Hg$_{2}$Na$_{2}$TeSe in C2/m by DFT (PBEsol) (remark: doubtful) -> average high-frequency dielectric constant 8.391, direction-averaged n(0) 2.897
SnSrSO$_{6}$ in P312 by hybrid DFT (HSE06) -> elastic stiffness coefficient c$_{33}$ 135.4 GPa, elastic stiffness coefficient c$_{44}$ 42.24 GPa, Hill-averaged Poisson ratio 0.296, aggregate compressional wave velocity V$_{P}$ 6.293 km/s, polycrystalline transverse sound velocity 3.389 km/s, θ$_{D}$ from the mean sound velocity 482.0 K
Mg$_{5}$CaSb$_{4}$ in P-3m1 by mBEEF -> CBM effective mass 0.30 m_e
SnTi$_{2}$ in P6$_{3}$/mmc, under 8 GPa by vdW-DF3-opt2 -> theoretical energy gap 0.00 eV
Al$_{3}$InP$_{3}$As in Pmm2 by DFT (PBEsol) -> polycrystalline transverse sound velocity 3.439 km/s, θ$_{D}$ from the mean sound velocity 405.9 K
Li$_{2}$KCsTe$_{2}$ in P4mm by hybrid DFT (HSE06) -> theoretical energy gap 2.91 eV
Al$_{2}$PdIr$_{2}$FeTi$_{2}$ in P-4m2 by DFT (PBEsol) -> N(E) within ~0.2 eV of E$_{F}$ 0.469 states/eV per atom, spin polarization near E$_{F}$ 30.77 %, largest on-site spin moment 0.715 μB
GaAgZr$_{4}$ in I422 by HSE12s -> volume per atom 20.9 Å³ per atom
HfZr2MoN4 in I4/mmm by PET-OMat-S (machine-learned potential) -> compression modulus 255 GPa
SnAgCu in P4/nmm, using the CuInSn cell parameters by DFT (PBEsol) -> bulk resistivity at room temperature 13.7 micro-ohm cm
B$_{2}$S$_{3}$ in Cmc2$_{1}$, [100] axis strained uniaxially by +1% by DFT (PBEsol) (remark: without LO-TO splitting) -> highest-frequency Γ mode without LO–TO splitting 710 cm-1
GaInCu$_{2}$S$_{4}$ in I-4 by DFT (r2SCAN) (remark: without LO-TO splitting) -> highest-frequency Γ mode without LO–TO splitting 396 cm-1
Mo$_{3}$TiTa in I4mm by LAK -> theoretical energy gap 0.00 eV
In3Al2N2Sb3 in R3m by DFT (LDA) (remark: doubtful: it includes the strain energy of another functional's geometry) -> ΔH$_{f}$ 0.06 eV per atom
Au$_{4}$LaCa in Imm2 by DFT (PBEsol) -> theoretical energy gap 0.00 eV
Nb2TaMo3 in Cmm2 by DFT (r2SCAN) -> electron-phonon coupling constant λ 0.427, electron mean free path at 300 K 9.174 nm
Pt4Cu3 in R3 by SevenNet-0 (machine-learned potential) -> ΔH$_{f}$ -0.11 eV per atom
Ge$_{2}$Si$_{3}$ in R3m by PET-MAD-S 1.6 (machine-learned potential) -> ΔH$_{f}$ 0.01 eV per atom
NiLi in Pm-3m by DFT (PBEsol) -> N(E) within ~0.2 eV of E$_{F}$ 0.838 states/eV per atom, Fermi-surface average of v$_{F}$ 3.799 10⁵ m/s
Ga$_{2}$Mg in P6/mmm by r2SCAN-L -> volume per atom 18.1 Å³ per atom [measured: Ga2Mg (P63/mmc): volume 19.01 Å³/atom (diffraction)]
TiZnO$_{3}$ in Cmc2$_{1}$ by DFT (r2SCAN) -> directionally averaged hole effective mass (harmonic mean) 1.828 m_e
NiCo$_{3}$AgNb in R3m, biaxially strained by +1.5% in the (0001) plane by hybrid DFT (HSE06) (remark: doubtful: the cells may be in different spin or electronic states, so their differences needn't come from the stated change) -> lowest q = 0 optical phonon frequency ν$_{opt}$ (minus sign if imaginary) 97.28 cm-1
InZnRu$_{6}$V$_{4}$ in I4/mmm by PET-MAD-S 1.6 (machine-learned potential) -> polycrystalline transverse sound velocity 2.980 km/s, θ$_{D}$ from the mean sound velocity 410.8 K
NaIH$_{6}$ in R-3m by DFT (r2SCAN) -> ΔH$_{f}$ 0.79 eV per atom
MnAl5 in P-62m, +1.5% biaxial strain in the (0001) plane, other dimensions held by PET-OMat-S (machine-learned potential) -> total energy per atom referenced to zero strain 4.526 meV atom⁻¹, avg. in-plane stress (+ = tension) 3.501 GPa
fluorite-type CoSi$_{2}$ in Fm-3m, shear strain of +2.25% between the [110] and [001] directions by DFT (PBEsol) -> N(E) within ~0.2 eV of E$_{F}$ 0.345 states/eV per atom, Fermi-surface average of v$_{F}$ 7.383 10⁵ m/s, total energy per atom referenced to zero strain 2.054 meV atom⁻¹, shear stress 2.262 GPa
K2TiTeO6 in Fm-3m by r2SCAN+D3(BJ) -> lowest q = 0 optical phonon frequency ν$_{opt}$ (minus sign if imaginary) 170.4 cm-1, average high-frequency dielectric constant 4.886, direction-averaged n(0) 2.210, optical anisotropy Δn (n$_{e}$ − n$_{o}$) 0.000
AgLaK$_{2}$I$_{6}$ in P-3m1 by PET-MAD-S 1.6 (machine-learned potential) -> elastic stiffness coefficient c$_{11}$ 24.00 GPa, elastic stiffness coefficient c$_{12}$ 9.86 GPa, elastic stiffness coefficient c$_{13}$ 6.67 GPa, elastic stiffness coefficient c$_{33}$ 15.76 GPa, elastic stiffness coefficient c$_{44}$ -2.90 GPa
Al$_{3}$GaN$_{2}$Sb$_{2}$ in P3m1 by PET-OMat-S (machine-learned potential) -> lowest q = 0 optical phonon frequency ν$_{opt}$ (minus sign if imaginary) -34.43 cm-1
alpha-Ca, [111] axis strained uniaxially by +3% by DFT (r2SCAN) -> phonon contribution to the basal-plane electrical resistivity at 300 K 5.599 micro-ohm cm, e-ph resistivity at 300 K (I ∥ c) 6.069 micro-ohm cm, electron-phonon coupling constant λ 0.129, electron mean free path at 300 K 23.85 nm [measured: unstrained Ca (Fm-3m): resistivity 3.42 μΩ cm (under normal conditions), resistivity 3.6 μΩ cm (298 K, conductivity)]
ScLaRu2Sn2 in P4mm by MACE-MPA-0 (machine-learned potential) -> elastic stiffness coefficient c$_{44}$ 4.05 GPa, Hill-averaged Poisson ratio 0.362
Mo$_{3}$Zr$_{3}$N$_{4}$ in R32 by SG4 -> ΔH$_{f}$ -0.99 eV per atom